Calculated properties

MoCoCu₂ [Amm2], +1% uniaxial strain along [100]
functional: DFT (PBE)
lattice constant a: 4.337 Å
length of lattice vector b: 5.130 Å
c-axis lattice parameter: 9.119 Å
volumetric mass density: 9.232 g cm⁻³
mean nearest-neighbor separation: 2.535 Å
shortest bond length from Co to its first coordination sphere: 2.565 Å

Ti₃NiSi₄ [Pmc2₁], +1% biaxial strain in the (001) plane
functional: PET-MAD-S 1.6 (machine-learned potential)
volume: 14.3 A^3/atom

Al₈NAs₄Sb₃ [P3m1]
functional: DFT (LDA)
density of states within about 0.4 eV of the Fermi energy: 0.075 states/eV per atom

MnNiP2S6, sheet, +2% uniaxial strain along a shortest lattice vector
functional: SevenNet-l3i5 (machine-learned potential)
E(ε) − E(0): 1.603 meV/atom
uniaxial stress (tension positive): 0.839 N/m

GeSb₂Se₂Te₂, two-dimensional crystal
functional: DFT (LDA)
remark: doubtful
electron affinity: 5.80 eV

Mn₂FeVO₆ [P4/mmm]
functional: DFT (r2SCAN)
net spin moment: 1.33 Bohr magnetons per atom

CdI₂ (cadmium iodide), two-dimensional crystal, +1% biaxial strain in its plane
functional: MACE-MPA-0 (machine-learned potential)
E(ε) − E(0): 0.951 meV/atom
average in-plane stress (tensile positive): 0.273 N/m

AlBiFe₂O₆ [R3], +1.5% uniaxial strain along [0001], other dimensions held
functional: MACE-MPA-0 (machine-learned potential)
E(ε) − E(0): 1.770 meV/atom
longitudinal stress in uniaxial tension (+) or compression (−): 3.211 GPa

Ga₃Al₅N₈ [P3m1], P3m1 order with 12% unlike pairs
functional: DFT (PBE)
remark: doubtful: it includes the strain energy of another functional's geometry
total energy minus that of the P3m1 configuration in which 25% of pairs are unlike: 0.091 meV/atom

CuPt-ordered Ga₂PAs, +0.75% biaxial strain in the (0001) plane
functional: GFN1-xTB (tight binding)
lowest Γ-point phonon frequency excluding acoustic modes (imaginary reported as negative): 59.16 cm^-1

AuAg2CuIn12 [Pmm2], at 0.5 GPa
functional: DFT (r2SCAN)
lattice constant a: 4.668 Å
length of lattice vector b: 5.961 Å
c-axis lattice parameter: 13.94 Å
volumetric mass density: 7.937 g cm⁻³
mean nearest-neighbor separation: 2.780 Å
shortest bond length from In to its first coordination sphere: 2.651 Å

SnGe2SiO8 [Cmmm], -1% uniaxial strain along [100]
functional: DFT (PBEsol)
lowest Γ-point phonon frequency excluding acoustic modes (imaginary reported as negative): 145.8 cm^-1
⟨ε∞⟩: 4.223
zero-frequency electronic refractive index (directional average): 2.055

antifluorite magnesium stannide
functional: DFT (PBEsol)
remark: without LO-TO splitting
highest phonon wavenumber at q = 0 (without LO–TO splitting): 217 cm^-1
expt.: highest zone-centre phonon 221 cm⁻¹ (antifluorite, ceramic, 300 K, Raman spectroscopy)

Sc₅AlN₆ [P-6m2]
functional: DFT (PBEsol)
lowest Γ-point phonon frequency excluding acoustic modes (imaginary reported as negative): 140.3 cm^-1
⟨ε∞⟩: 7.479
zero-frequency electronic refractive index (directional average): 2.735

Zn₂SeTe [Pm]
functional: PET-OMat-S+D3(BJ) (machine-learned potential)
lowest Γ-point phonon frequency excluding acoustic modes (imaginary reported as negative): 36.38 cm^-1

CaCdCl₄, two-dimensional crystal, +3% uniaxial strain in its plane, at right angles to a shortest lattice vector
functional: revPBE+D3
electron affinity: 4.01 eV